PET-OMat-S (machine-learned potential) predicts that orthorhombic SbNbO₄ (Cmmm) (at 12 gigapascals) has an average volume per atom of 12.8 Å³/atom. In the lab, SbNbO4 (Pna21) at ambient pressure shows a volume of 13.47 Å³/atom (diffraction).

DFT-HSE06 gives Ba2TiFeO6 (P4/mmm) a magnetization M of 0.40 μB/atom.

DFT-r2SCAN gives trigonal TaMoN₂ (P3m1) (-1% strain applied along the [0001] axis) an average DOS within approximately ±0.2 eV of the Fermi level of 0.308 states/eV per atom.

HSE06@PBE predicts that monoclinic K₂BaSnO₄ (C2/m) (under biaxial strain of +2.4% in the (100) plane) has a calculated energy gap of 3.14 eV.

PBE+D3(BJ) predicts that monoclinic W₄SeS₇ (Cm) has a calculated energy gap of 0.87 eV.

DFT-PBE predicts that trigonal ScGaAl₂N₄ (P3m1) has a static dielectric constant ε_0 of 10.8.

PBE+D3(BJ) predicts that hexagonal tungsten(IV) sulfide (P6₃/mmc) has a lowest zone-center optical phonon frequency (negative if imaginary) of 30.19 1/cm, a relative permittivity ε_r (electronic contribution, averaged over directions) of 11.61 and a static refractive index n(0) averaged over directions of 3.407. Experimentally, it has a refractive index of 2.44 (layered, uniaxial, at 1550 nm, along c, spectroscopic ellipsometry). Experimentally, WS2 (3R, R3m) has an electronic permittivity of 6.8 (along c, 77 K, derived from reflectance at 0.83 um, liquid-nitrogen temperature).

DFT-PBEsol gives tetragonal CoNi₆Cu (P4/mmm) a calculated energy gap of 0.00 eV.

TPSS predicts that rhombohedral HfTa₄C₂N₃ (R3m) (at 8 gigapascals) has an average DOS within approximately ±0.2 eV of the Fermi level of 0.291 states/eV per atom.

PBE+D3(BJ) gives O1-nickel(IV) oxide (under biaxial strain of +0.5% in the (0001) plane) a lowest zone-center optical phonon frequency (negative if imaginary) of 477.8 1/cm.

DFT (LDA) gives trigonal Sc₂AlN₃ (P3̄m1) (+2% strain applied along the [112̄0] axis) a calculated energy gap of 0.17 eV.

DFT-PBEsol gives CaSrHf2O6 (P4/mmm) an average electron effective mass of 0.47 m0.

DFT-PBEsol gives monoclinic Co₃Al₄ (C2/m) a formation energy per atom of -0.24 eV/atom.

DFT-PBEsol gives K4CdP2 (R-3m) (+2% uniaxial strain along [0001]) a calculated energy gap of 0.97 eV.

DFT-PBE gives orthorhombic BaPbCuO₃ (Imm2) (at 2.5 gigapascals) an average DOS within approximately ±0.2 eV of the Fermi level of 0.129 states/eV per atom.

RPBE predicts that rhombohedral Cd₂AsCl (R3m) (remark: doubtful: it relaxed to a cell whose proportions differ from the given one's by over 8%) has an average volume per atom of 35.1 Å³/atom.

EAM (force field) gives rhombohedral Co₂Cu₃Al₂ (R3m) (under biaxial strain of -0.5% in the (0001) plane) a ΔE vs. the undeformed cell of 0.338 meV per atom and an average of the two in-plane principal stresses (tension taken as positive) of -0.835 GPa.

DFT-r2SCAN predicts that tetragonal TiSiN (I4₁md) (under biaxial strain of +0.8% in the (001) plane) has a calculated energy gap of 0.00 eV.

DFT (LDA) predicts that trigonal W₄S₅Se₃ (P3m1) (under biaxial strain of -1% in the (0001) plane) has an average electron effective mass of 0.46 m0.

DFT-PBE predicts that tetragonal CdHgSnTe₄ (I4̄) has a harmonic average of the effective mass of holes over crystal directions of 0.121 m0.

DFT-PBE gives a free-standing 2D crystal of BiSbSeTe₂ an EA of 4.49 eV.

DFT-r2SCAN gives monoclinic HfZrSi₂O₈ (Pm) a formation energy per atom of -3.28 eV/atom.

WC predicts that monoclinic Ba₂LaAsO₆ (C2/m) (using the Ba₂LaSbO₆ cell parameters) has a calculated energy gap of 2.49 eV.

DFT-r2SCAN gives tetragonal Ge₅SeTe₄ (I4/mmm) a density of 6.144 g/cm^3, a ⟨d_NN⟩ of 2.900 Å, a unit cell dimension a of 4.179 Å, a lattice constant c of 29.48 Å and an average Ge-site bond length (6 nearest neighbors) of 2.953 Å.